* MgPt2Ni in Cmmm, orthorhombic, [010], [100] shear strain component = +2.25%: DFT (PBEsol) density of states within about 0.2 eV of the Fermi energy 0.992 states/eV per atom, avg. Fermi velocity vF 3.568 10⁵ m/s, maximum spin magnetic moment on a single atom 0.000 Bohr magnetons, E_strained − E_unstrained 2.434 meV atom⁻¹, τ 2.502 GPa, spin polarization near the Fermi level -10.26 %
* VWO5 in Amm2, orthorhombic, in the RuWO5 lattice: optB88-vdW density of states within about 0.2 eV of the Fermi energy 0.395 states/eV per atom, spin polarization near the Fermi level 88.51 %, maximum spin magnetic moment on a single atom 0.865 Bohr magnetons
* rock-salt CdO, -1.2% isotropic strain within the (001) plane: DFT (PBEsol) density of states within about 0.2 eV of the Fermi energy 0.174 states/eV per atom, avg. Fermi velocity vF 2.322 10⁵ m/s, E_strained − E_unstrained 2.788 meV atom⁻¹, avg. in-plane stress (+ = tension) -2.849 GPa
* CdZr in P4/nmm: PBEsol+SOC density of states within about 0.2 eV of the Fermi energy 0.743 states/eV per atom, avg. Fermi velocity vF 3.862 10⁵ m/s
* TiNbVW in F-43m, cubic, at p = 4.5 GPa: OFR2 density of states within about 0.2 eV of the Fermi energy 1.619 states/eV per atom, avg. Fermi velocity vF 3.865 10⁵ m/s
* In2Te in Cmcm, orthorhombic, +2% isotropic strain within the (100) plane: MS0 density of states within about 0.2 eV of the Fermi energy 0.387 states/eV per atom
* MoTiSi3C5 in P3m1, trigonal: BLYP+SOC density of states within about 0.2 eV of the Fermi energy 0.319 states/eV per atom
* TiMo7 in P4/mmm: DFT (PBEsol) density of states within about 0.2 eV of the Fermi energy 0.496 states/eV per atom
* HfTi2Cu2NiAl3 in Amm2, orthorhombic: DFT (PBEsol) density of states within about 0.2 eV of the Fermi energy 0.530 states/eV per atom, GH 75.61 GPa, Young's modulus (Voigt–Reuss–Hill average) 192.8 GPa, VRH Poisson's ratio 0.275, polycrystalline P-wave velocity 5.995 km s⁻¹, isotropic aggregate VS 3.338 km s⁻¹
* PrYO2 in R-3m, rhombohedral: TM density of states within about 0.2 eV of the Fermi energy 0.641 states/eV per atom, avg. Fermi velocity vF 1.317 10⁵ m/s, spin polarization near the Fermi level 69.49 %, maximum spin magnetic moment on a single atom 1.900 Bohr magnetons
* CaNiSi2 in R-3m, rhombohedral: DFT (PBEsol) density of states within about 0.2 eV of the Fermi energy 0.299 states/eV per atom, avg. Fermi velocity vF 6.859 10⁵ m/s, GH 52.62 GPa, Young's modulus (Voigt–Reuss–Hill average) 132.3 GPa, stiffness matrix element C11 217.6 GPa, stiffness matrix element C12 80.99 GPa
* Cu2ThSb2 in P-3m1, trigonal: MS1 (remark: doubtful: the cell isn't fully relaxed) density of states within about 0.2 eV of the Fermi energy 0.187 states/eV per atom
* AlMo5 in Cmmm, orthorhombic: r2SCAN meta-GGA density of states within about 0.2 eV of the Fermi energy 0.776 states/eV per atom
* TiPtSi in P63mc, hexagonal: r2SCAN meta-GGA density of states within about 0.2 eV of the Fermi energy 0.313 states/eV per atom, total energy with respect to the F-43m structure 62.56 meV atom⁻¹
* rock-salt ZrN in Fm-3m, cubic, under uniaxial strain of +3% in the [111] direction: AM05 density of states within about 0.2 eV of the Fermi energy 0.326 states/eV per atom, avg. Fermi velocity vF 9.945 10⁵ m/s, orientationally averaged unscreened plasma frequency 8.629 eV, unscreened plasma energy in the basal plane 8.672 eV, unscreened plasma frequency along c 8.544 eV, (ρλ)_avg over directions 6.929 10⁻¹⁶ Ω m² [lab value: ZrN (Fm-3m): plasma energy = 7.66 eV (film, 295 K, Drude-Lorentz fit to published optical spectra), plasma energy = 8.08 eV (film, Drude-Lorentz fit to a published dielectric function), plasma energy = 8.07 eV (film, 295 K, Drude-Lorentz fit to published optical spectra)]
* δ′-NbN in P63/mmc, hexagonal, under uniaxial strain of -0.75% in the [1-100] direction: HSE06 hybrid DFT density of states within about 0.2 eV of the Fermi energy 0.126 states/eV per atom, E_strained − E_unstrained 1.001 meV atom⁻¹, uniaxial tensile stress (negative in compression) -4.194 GPa